DFT results

With PET-OMat-S (machine-learned potential), we obtain for orthorhombic P4Re3V (Pmm2) a bulk modulus of 225 GPa.

Calculations on orthorhombic AlCuF4 (Cmmm) (at 2 GPa) with SevenNet-l3i5+D3(BJ) (machine-learned potential) yield a lowest optical phonon at the zone centre (negative if imaginary) of -26.46 cm⁻¹.

With LDA (VWN), we obtain for tetragonal CHfMoN (P4/mmm) a density of states within about 0.2 eV of the Fermi level of 0.592 states/eV per atom and a mean Fermi velocity of 5.370 10⁵ m/s.

With PET-OMat-S (machine-learned potential), we obtain for cubic Co3Fe4Ni (Im-3m) (-2% uniaxial strain along [111]) a volume of 11.3 Å³ per atom.

Calculations on monoclinic In6Se7 (P2_1/m) with PBEsol yield a volume of 25.3 Å³ per atom. Measurements on In6Se7 (P21) find a volume of 25.55 Å³/atom (diffraction).

With HSE06+D3(BJ), we obtain for tetragonal ordered Mg0.75Zn0.25O (P4/mmm) a computed band gap of 4.47 eV.

With PW91, we obtain for Ti2InN (P63/mmc) a density of states within about 0.2 eV of the Fermi level of 0.570 states/eV per atom.

With PBE, we obtain for tetragonal GeSbScTe4 (I-4m2) (+1.5% biaxial strain in the (001) plane) (remark: doubtful) an energy relative to the unstrained cell of 5.334 meV/atom.

Calculations on NaAgF2 (P4/mmm) with BLYP yield a volume of 15.4 Å³ per atom.

Calculations on monoclinic B4NbTi3 (Pm) (-1.2% biaxial strain in the (010) plane) with PBE yield a volume of 10.7 Å³ per atom.

With PBEsol, we obtain for tetragonal AgCuIn5Sn (P4mm) (at 1.5 GPa) a volume of 21.6 Å³ per atom.

Calculations on Co2Au2In3Al3 (Pm) with PBE yield a shortest distance from Al to its first shell of neighbours of 2.399 Å and a longest distance from Al to its first shell of neighbours of 2.983 Å.

With rSCAN, we obtain for tetragonal O6Sr2TiZr (P4/mmm) (remark: doubtful: it includes the strain energy of another functional's geometry) a formation energy of -3.52 eV per atom.

With PET-OMat-S (machine-learned potential), we obtain for orthorhombic ordered Ta0.25Nb0.75O2 (Pmmm) a volume of 12.2 Å³ per atom.

Calculations on orthorhombic TaV2W3 (Cmmm) with r2SCAN (remark: doubtful: the k-mesh, or the interpolation on it, may be too coarse) yield a density of states within about 0.2 eV of the Fermi level of 0.774 states/eV per atom.

With PBE, we obtain for rhombohedral Al2HfO6Sr (R32) a volume of 10.5 Å³ per atom.